Calculated properties

actinium manganese palladium oxide Ac2MnPdO6 (Fm-3m) by HSE06 → largest atomic magnetic moment 3.20 μB, μ0M 0.05 T, energy by which FM order is favored over the best competing order -228 meV per magnetic atom
intermetallic Ti2FeOs (Fm-3m) by r2SCAN → V/N 13.8 Å3/atom
LiTiOF3 (Pna2_1) by r2SCAN → mass per unit volume 3.32 g cm⁻³, formation energy with respect to competing phases 15 meV/atom, cohesive energy per atom 5.40 eV/atom
potassium manganese thorium chloride K3MnThCl9 (R-3) by r2SCAN+U+rVV10 → mass per unit volume 2.98 g cm⁻³, formation energy with respect to competing phases 36 meV/atom
rubidium tin oxide Rb4SnO4 (P-42_1c) by PBE → magnetic moment 0.00 μB per atom
nickel arsenide Ni6As (P6_3/m) by PBE → V/N 11.2 Å3/atom
rodolicoite (FePO4) by PBE → magnetic moment 0.00 μB per atom
intermetallic ScPd2 (I4/mmm) by r2SCAN → mass per unit volume 8.55 g cm⁻³, cohesive energy per atom 4.88 eV/atom, DOS at the Fermi level 0.587 per eV per atom
sodium tin arsenide NaSnAs (P6_3mc) by HSE06 → calculated band gap Eg 0.59 eV; vs expt.: band gap 0.65 eV (powder, diffuse reflectance)
potassium uranium osmium oxide KUOsO6 (F-43m) by r2SCAN → V/N 14.5 Å3/atom
radium copper oxide RaCu2O4 (Cmmm) by r2SCAN → magnetic moment 0.00 μB per atom
Te3SeO8 (P-1) by r2SCAN+D4 → E_form -1.02 eV/atom